- cubic MnAl (110) [Pm-3m], 6.2-Å-thick slab: optB86b-vdW electron work function 4.81 eV
- cubic Mo [Im-3m], Na_Mo, 1 of 32 replaced: DFT-r2SCAN (remark: doubtful) D(E) averaged from about 0.4 eV below to about 0.4 eV above E_F 0.549 states/eV per atom
- Cs2AlF5 [P4/mmm]: DFT-HSE06 volume per atom 21.2 Å^3/atom; vs expt.: Cs2AlF5 (Pmn21): volume = 19.29 Å³/atom (295 K, diffraction)
- RhZnSb [F-43m], (110) surface, 17.1 Å film: DFT (LDA) (remark: doubtful: it includes the strain energy of another functional's geometry) γ_surf 1.18 J m⁻²
- orthorhombic In3GaP2Sb2 [Amm2]: GAM volume per atom 30.5 Å^3/atom
- monoclinic CoTi2S4 (010) [C2/m], 8.3-Å-thick slab: DFT-PBEsol (remark: doubtful) D(E) averaged from about 0.2 eV below to about 0.2 eV above E_F 0.525 states/eV per atom, spin polarisation near the Fermi level -4.76 %, largest on-site spin moment 0.801 Bohr magnetons
- rhombohedral In5AlAs6 [R3], Al_In (q = 0) (site 1 of 3), supercell size: 24 atoms, reference: pure elements: PET-MAD-S 1.6 (machine-learned potential) E_f -0.41 eV
- CoNi3Cu2 [Pmn21], (100) surface, 6.2 Å film: DFT-HSE06 (remark: doubtful: it includes the strain energy of another functional's geometry) γ_surf 1.68 J m⁻²
- MgLaZnIn2 [I-4m2], (100) surface, 6.7 Å film: r2SCAN+rVV10 electron work function 3.72 eV
- hexagonal ZrAuGa (11-20) [P6_3mc], 4.4-Å-thick slab: PET-OMat-S (machine-learned potential) γ_surf 1.34 J m⁻²
- B2 NiMn [Pm-3m]: DFT-PBEsol D(E) averaged from about 0.4 eV below to about 0.4 eV above E_F 0.803 states/eV per atom, spin polarisation near the Fermi level -40.88 %, largest on-site spin moment 3.425 Bohr magnetons
- tetragonal Pt5Sn2 [P4/mmm], Ni_Pt (12-fold site), 1 of 20 replaced: SevenNet-0 (machine-learned potential) substitution energy E_sub 0.13 eV
- GaAl2N3 [P4/nmm], neutral Al-on-Ga antisite, 48-atom cell, from the pure elements: vdW-DF3-opt2 (remark: doubtful: it includes the strain energy of another functional's geometry) E_f -2.74 eV
- tetragonal Cs2AgBiCl6 (100) [I4/m], 7.5-Å-thick slab: DFT-PBEsol mean nearest-neighbour distance 2.674 Å, height difference between the highest and lowest nuclei in the film 7.251 Å, shortest interatomic distance 2.336 Å
- tetragonal Y5RhAu4 (110) [P4/mmm], 9.9-Å-thick slab: DFT-PBEsol theoretical band gap 0.00 eV
- MoPtPdNi [P4mm]: PET-OMat-S (machine-learned potential) K_0 209 GPa
- FeNi6 [I4/mmm]: DFT-PBEsol a 2.453 Å, c-axis length 24.40 Å
- TaPt [Pmma], (001) surface, 14.9 Å film: DFT-r2SCAN mean nearest-neighbour distance 2.759 Å, height difference between the highest and lowest nuclei in the film 12.92 Å, shortest interatomic distance 2.721 Å
- cubic NbRhCoGa (110) [F-43m], 8.6-Å-thick slab: DFT-HSE06 (remark: doubtful: it includes the strain energy of another functional's geometry) γ_surf 2.43 J m⁻²
- triclinic Hg2Mo2O7 [P-1]: DD-r2SCANH theoretical largest energy gap near the Fermi level 3.979 eV, theoretical electronic gap between occupied and empty levels 3.979 eV
- monoclinic Mn2FePtPd8 [Cm]: DFT-HSE06 theoretical band gap 0.00 eV
- monoclinic Zn4SnGeO8 [C2/m]: DFT-HSE06 a 10.49 Å, unit-cell edge length b 5.942 Å, c-axis length 6.063 Å
- HgZn3Te4 [R3m]: DFT-HSE06 theoretical largest energy gap near the Fermi level 1.235 eV, theoretical electronic gap between occupied and empty levels 1.235 eV
- Sc4GaAl3N8 [Cm], C substituting for N (site 6 of 8), 1 in 24: r2SCAN+D3(BJ)-ATM net spin magnetisation per cell 1 Bohr magnetons, largest on-site spin moment 0.531 Bohr magnetons
- hexagonal LaRu [P6_3/mmc]: DFT-PBEsol volume per atom 24.6 Å^3/atom
- orthorhombic RbFeS2 [Immm], Ni_Fe, 1 of 8 replaced: DFT-HSE06 (remark: doubtful: it includes the strain energy of another functional's geometry) substitution energy E_sub 1.24 eV
- tetragonal YPdGa2Al4 [P4/mmm], Va_Pd (q = 0), supercell size: 32 atoms, reference: pure elements: TM (remark: doubtful: it includes the strain energy of another functional's geometry) E_f 3.00 eV
- monoclinic Mg2Y3Au2AgIn [Cm], Pt_Au, 1 of 6 replaced: DFT-r2SCAN D(E) averaged from about 0.4 eV below to about 0.4 eV above E_F 0.626 states/eV per atom
- BeZn3Se4 [P-43m]: DFT-HSE06 arithmetic mean of the Voigt and Reuss shear moduli 34.08 GPa, Hill Young's modulus E_H 87.30 GPa, elastic constant C11 96.54 GPa, elastic constant C12 51.28 GPa, elastic constant C44 44.85 GPa, VRH Poisson's ratio 0.281
- rock-salt HfC [Fm-3m], F substituting for C, 1 in 16: GAM (remark: doubtful) substitution energy E_sub -3.60 eV
- tetragonal Mg2YSi2 [P4/mmm], Si_Mg (q = 0) (site 2 of 2), supercell size: 30 atoms, reference: pure elements: PET-MAD-S 1.6 (machine-learned potential) E_f 1.00 eV
- Hf3Ti2S5Se5 [Cm], sheet, 2 layers: r2SCAN+D3(BJ) conduction band minimum below the vacuum level 5.54 eV